Computed values

Experiment gives LaCl3 (P63/m) a band gap of 7.0 eV. We ran HSE06 on hexagonal LaCl3 (P63/m) and found that its calculated band gap is 5.64 eV. When TiNiGe (P4/nmm) is calculated with RPBE, the calculated band gap is 0.00 eV. In experiments on Al0.5In0.5P (alloy, F-43m), the smallest direct gap is 2.69 eV (film, 5 K). We ran PBEsol+D3 on AlInP2 (P-4m2, tetragonal) and found that its calculated band gap is 1.33 eV. In the lab, ZrO2 (phase not stated) shows a band gap of 5.8 eV (indirect). We ran HSE06@PBE on anatase-type zirconia (I41/amd, tetragonal) and found that its calculated band gap is 5.85 eV. We ran PBE0@PBE on a two-dimensional structure of Sn3ZrS8 (uniaxially strained in-plane by -0.75%, normal to a shortest lattice vector) and found that its calculated band gap is 2.39 eV. Experimentally, TiO2 (anatase, I41/amd) at ambient pressure has a band gap of 3.2 eV. We ran HSE06 on baddeleyite-type titanium dioxide (at p = 12 GPa) and found that its calculated band gap is 3.74 eV. We ran PBE0 on TiLa2CaO6 (P21/c, monoclinic) (+1.5% uniaxial strain parallel to [010]) and found that its calculated band gap is 5.72 eV. When TiHfN2Cl2 (Pmm2, orthorhombic) is calculated with PBE0, the calculated band gap is 2.82 eV. As measured, Ag5SbS4 (Cmc21) has a band gap of 1.62 eV (stephanite, powder, diffuse reflectance spectroscopy). When Ag5SbS4 (Cmc21) is calculated with WC, the calculated band gap is 0.65 eV. When ZrHfS2Se2 (P-3m1, trigonal) (+2% biaxial strain in (0001), no Poisson relaxation) is calculated with PBE+D3(BJ), the calculated band gap is 0.33 eV. When CdAs (Pbca, orthorhombic) (-0.8% biaxial strain parallel to (001)) is calculated with PBEsol (remark: doubtful: the gap is so narrow that the bands may be crossed or inverted), the calculated band gap is 0.12 eV. We ran HSE06@PBE on ZnSnS2 (R3m, rhombohedral) (-1.2% biaxial strain parallel to (0001)) and found that its calculated band gap is 1.63 eV.